Within r²SCAN+rVV10, AsMgPSr₂ (space group Cmc2₁) is found to have a volume per atom of 27 Å^3/atom.
Within r2SCAN meta-GGA, κ-Co3AlC (space group Pm-3m) is found to have a Co 3d partial density of states at the Fermi level per eV per Co atom of 0.47, an Al 3p partial density of states at the Fermi level per eV per Al atom of 0.11 and a C 2p partial density of states at the Fermi level per eV per C atom of 0.17.
Within r²SCAN+rVV10, C₆H₄Cl₂CuN₂ (space group P2₁/c) is found to have a hole effective mass along [100] of 1.4 m_0.
C36 Fe₂Zr was studied in r²SCAN+SOC, where its MCA constant equals -0.034 MJ/m³, its MCA energy equals -0.0048 meV per magnetic atom and its spin magnetization μ₀M equals 0.95 T. When Fe2Zr (Fd-3m) is measured, the net moment is 1.05 μB/atom (at 4.2 K).
Within r2SCAN meta-GGA, Co₇Pt (space group Fm3̄m) is found to have a size of the spin moment per cobalt atom with spin-orbit interaction included of 2.01 μB, a size of the spin moment per platinum atom with spin-orbit interaction included of 0.34 μB and a total m_s (with SOC) of 13.60 μB per formula unit.
AsCl₆CsMg (space group P312) was studied in r²SCAN+SOC, where its valence-band spin splitting equals 10 meV and its SOC-induced conduction-band spin splitting equals 170 meV.
IrNb₈ (space group Fmmm) was studied in r2SCAN meta-GGA, where its density of electronic states at ε_F equals 0.81 per eV per atom.
AgLa₄N (space group Pmmn) was studied in r2SCAN meta-GGA, where its NN La–N separation equals 2.31 Å and its NN La–Ag separation equals 3.02 Å.
Within r2SCAN meta-GGA, FeVZn (space group P3m1) is found to have an electric field gradient V_zz at Zn of 3.64 ×10²¹ V/m², an EFG asymmetry parameter η at the Zn site of 0.00, an abs(C_Q) for Zn of 10.7 MHz and a highest zero-field quadrupole resonance frequency of the Zn nuclei of 3.22 MHz.
Within r²SCAN+rVV10 shifted to the HSE06 gap, Cs₃KO₆Te₂ (space group P3̄m1) is found to have a threshold energy for direct absorption of 1 per micrometer of 4.76 eV, a theoretical absorption onset relative to the band gap of 0.12 eV, a threshold energy for direct absorption of 10 per micrometer of 4.83 eV, a direct absorption coefficient at 589 nm of 0.00 per μm and a maximum theoretical PV efficiency for a 0.5-micrometer-thick absorber (direct absorption only) of 0.0 %.
Hg₂IRb (space group Cmcm) was studied in r²SCAN+rVV10, where its electron m* (∥ c) equals 0.31 m_0, its conduction-band effective mass along a equals 0.38 m_0 and its m_e*[010] equals 10 m_0.
Sc2Ni3PtSi4 (space group P-4m2) was studied in r2SCAN meta-GGA, where its plasma frequency equals 3.96 eV, its √⟨v_F²⟩ equals 4.87 ×10⁵ m/s, its λ × ρ_0 equals 16.8 ×10⁻¹⁶ Ω m², its smallest intraband plasma frequency equals 3.82 eV, its largest principal plasma frequency equals 4.03 eV and its resistivity scaling figure of merit ρλ for the best axis equals 15.5 ×10⁻¹⁶ Ω m².
Within r2SCAN meta-GGA, Au₂InLa (space group P6₃/mmc) is found to have an average Bader charge of La of 1.64 e, an average Bader charge of Au of -0.98 e and an average Bader charge of In of 0.31 e.
Within HSE06 hybrid DFT, As₂Cs₃O₆Sr (space group P3̄m1) is found to have a theoretical bandgap of 0.0 eV.
Ba₄MnN₄ (space group P1̄) was studied in r²SCAN shifted to the HSE06 gap, where its principal refractive index at 589 nm (axis inclined 38° to c) equals 2.24, its n (λ = 589 nm, E at 17° to a) equals 2.18 and its n(589 nm) at 19° from the b axis equals 2.93.
Within r2SCAN meta-GGA, CuO₆Rh₂ (space group Pmn2₁) is found to have an electron m* (∥ c) of 2.1 m_0, a m_e*[010] of 2.1 m_0 and a conduction-band effective mass along a of 2.1 m_0.
Within GW (G₀W₀@HSE06), Sr2NbVO6 (space group I4/m) is found to have a theoretical bandgap of 1.9 eV.
Rb₂Te₂ (space group P6̄2m) was studied in r²SCAN+rVV10, where its electron effective mass for density of states calculations equals 1.0 m_0, its 300 K effective density of conduction-band states N_C equals 2.6e+19 cm⁻³, its CB1–CB2 separation equals 0.05 eV, its valence-band hole effective mass equals 1.5 m_0, its hole density-of-states effective mass equals 2.8 m_0 and its N_v at 300 K equals 1.2e+20 cm⁻³.
Within r²SCAN+rVV10, InK₃Se₃ (space group C2/m) is found to have a m*_h,b of 1.9 m_0, a valence-band hole effective mass at an angle of 10° to the reciprocal axis a* of 2.9 m_0 and a hole eff. mass (10° from c) of 7.6 m_0.
Within r2SCAN meta-GGA, AlC₃Zr₄ (space group P6₃/mmc) is found to have a volume-normalized absorption cross section of a small nanosphere in water (400–700 nm) of 14 μm²/μm³ and a volume-normalized absorption cross section of a small nanosphere in water (700–1350 nm) of 5.9 μm²/μm³.
AuMgPt (space group Cm) was studied in r2SCAN meta-GGA, where its density of electronic states at ε_F equals 0.23 per eV per atom.
Nd2Ir2O7 (space group Fd-3m) was studied in r2SCAN meta-GGA, where its E_form equals -2.2 eV atom⁻¹.
RhSeY₂ (space group Cmcm) was studied in r2SCAN meta-GGA, where its average imaginary part of the interband relative permittivity (800–2500 nm) equals 13.
Within r2SCAN meta-GGA, Eu4Ir (space group I41/amd) is found to have a number of electrons in occupied 5d states per Eu atom of 1.4, a Eu 5d-band center vs. E_F (occupied states) of -1.52 eV, a number of electrons in occupied 4f states per Eu atom of 6.8, a Eu 4f-band center vs. E_F (occupied states) of -0.43 eV, a number of electrons in occupied 5d states per Ir atom of 8.1 and an Ir 5d-band center vs. E_F (occupied states) of -2.37 eV.